Simulation summary

[r2SCAN+D3(BJ)] trigonal ordered ZnSe0.5Te0.5 [P3m1, no. 156], (11-20) face, 6.3 Å film: EA = 3.3 eV
[DFT (LDA)] CuAg, (001) surface slab, about 9 Å thick, with Ni for the outermost Ag: electron work function = 4.7 eV
[SevenNet-l3i5 (machine-learned potential)] Hf3ZrV2Re6 [P3m1]: formation energy per atom = -0.4 eV/atom
[DFT-PBEsol] monoclinic Al2CuRh [C2/m, no. 12], (010) face, 4.3 Å film: ⟨d_NN⟩ = 2.504 angstrom, distance between the top and bottom atomic planes of the slab = 2.860 angstrom, minimum atomic pair distance r_min = 2.436 angstrom
[SevenNet-l3i5 (machine-learned potential)] Al4P3As [R3m], (11-20) surface, 5.9 Å film: surface energy = 0.9 J m⁻²
[MACE-MPA-0 (machine-learned potential)] orthorhombic NbTaAsP [Imm2, no. 44], (010) face, 3.4 Å film: surface energy = 1.8 J m⁻²
[DFT (LDA)] trigonal SiH [P-3m1, no. 164], nanosheet, 5 layers: E_vac − E_VBM = 5.2 eV
[DFT (LDA)] trigonal Zn5CdO6 [P3m1, no. 156]: B_0 = 150 GPa
[PBE0] rhombohedral ZnTe [R3m, no. 160], chlorine replacing tellurium, under +2% of biaxial strain in the (111) plane, 25% Cl: computed widest gap in the density of states around E_F = 1.322 eV, computed E_LUMO − E_HOMO = 0.000 eV; vs observed: undoped ZnTe (phase not stated): band gap = 2.25 eV (direct, mainly room-temperature values)
[DFT-PBEsol] orthorhombic ordered In0.5Ga0.5P [Pmn2_1, no. 31]: computed E_gap = 1.0 eV; vs observed: In0.5Ga0.5P (alloy, F-43m): band gap = 1.9 eV (295 K)
[DFT-PBEsol] rhombohedral Al2Ga3InP6 [R3, no. 146]: computed widest gap in the density of states around E_F = 1.289 eV, computed E_LUMO − E_HOMO = 1.289 eV
[DFT-PBEsol] rhombohedral SnGeSTe [R3m, no. 160], (11-20) face, 8.3 Å film: surface energy = 0.3 J m⁻²
[rev-vdW-DF2] orthorhombic ordered GeSe0.5S0.5 [Pmc2_1, no. 26]: D_calc = 4.795 g/cm3, ⟨d_NN⟩ = 2.487 angstrom, unit-cell parameter a = 3.786 angstrom, lattice constant b = 4.352 angstrom, cell length c = 10.77 angstrom, mean bond length at the Se site for 3-fold coordination = 2.596 angstrom
[DFT (LDA)] ordered Zr0.5Ti0.5S3, nanosheet (remark: doubtful): EA = 5.5 eV
[DFT-PBEsol] rhombohedral AlGaIn2O6 [R3, no. 146]: harmonic average of the effective mass of holes over crystal directions = 1.657 m_e, G_Hill = 86.79 GPa, polycrystalline Young's modulus (Hill) = 224.1 GPa, elastic constant C11 = 348.3 GPa, elastic constant C12 = 157.6 GPa, elastic constant C13 = 99.16 GPa
[DFT-PBE] monoclinic PdNi2Sb4 [C2/m, no. 12] (remark: doubtful: it includes the strain energy of another functional's geometry): formation energy per atom = -0.1 eV/atom
[r2SCAN+SOC] tetragonal IrRuSi2 [P4/mmm, no. 123]: DOS within ~0.2 eV of E_F = 0.601 states/eV per atom, mean Fermi velocity ⟨v_F⟩ = 3.530 10⁵ m/s
[DFT-r2SCAN] trigonal V2N3 [P-3m1, no. 164], molybdenum replacing vanadium, 1 in 14: substitution energy = 1.2 eV
[DFT-PBEsol] hexagonal SnFe3 [P6_3/mmc, no. 194], (0001) face, 4.3 Å film: ⟨d_NN⟩ = 2.453 angstrom, distance between the top and bottom atomic planes of the slab = 2.957 angstrom, minimum atomic pair distance r_min = 2.358 angstrom
[r2SCAN+D3(BJ)] rock-salt LaSb [Fm-3m], neutral Sb vacancy, 32-atom cell: DOS within ~0.4 eV of E_F = 0.291 states/eV per atom
[r2SCAN+rVV10] RuO2, (100) film, about 9 Å thick: electron work function = 5.8 eV
[PET-MAD-S 1.6 (machine-learned potential)] trigonal ordered ZrSe0.5Te1.5 [P3m1, no. 156], neutral vacant selenium site, 24-atom cell, from the pure elements (remark: doubtful: it includes the strain energy of another functional's geometry): E_form = 3.5 eV
[RPBE] B1 ZrN: DOS within ~0.2 eV of E_F = 0.341 states/eV per atom, mean Fermi velocity ⟨v_F⟩ = 10.06 10⁵ m/s
[DFT (LDA)] PtSe2, nanosheet: EA = 4.6 eV
[BLYP] orthorhombic MgLi2 [Cmcm, no. 63], (100) face, 4.9 Å film: surface energy = 0.4 J m⁻²
[r2SCAN+rVV10] FeS [P4/nmm], sheet, 1 layer: electron work function = 4.9 eV
[DFT (LDA)] HfTiZr2O8 [P1] (remark: doubtful): harmonic average of the effective mass of holes over crystal directions = 3.343 m_e
[DFT-PBE] trigonal LiSbTe2 [P-3m1, no. 164] (remark: doubtful: it includes the strain energy of another functional's geometry): formation energy per atom = -0.4 eV/atom
[DFT-PBE] orthorhombic LuCeMgGe2 [Cmmm, no. 65]: DOS within ~0.4 eV of E_F = 1.240 states/eV per atom, spin polarisation near the Fermi level = 46.91 %, largest atomic spin magnetic moment = 0.471 Bohr magnetons
[DFT-PBEsol] HfTi2 [C2/m]: volume = 18 Å3/atom
[DFT-PBEsol] monoclinic Al6Ni2TaTi3 [P2/m, no. 10]: unit-cell parameter a = 7.219 angstrom, lattice constant b = 2.895 angstrom, cell length c = 8.953 angstrom, D_calc = 5.731 g/cm3, ⟨d_NN⟩ = 2.556 angstrom, ∠(a, c) of the conventional cell = 110.8 °
[TPSS] monoclinic ZrHfMg4O8 [C2/m, no. 12], neutral hafnium-on-magnesium antisite (6-fold site), 28-atom cell (remark: doubtful: the moment doesn't fit the electron count, so bands are partly filled on this k-mesh): computed widest gap in the density of states around E_F = 3.475 eV, computed E_LUMO − E_HOMO = 0.000 eV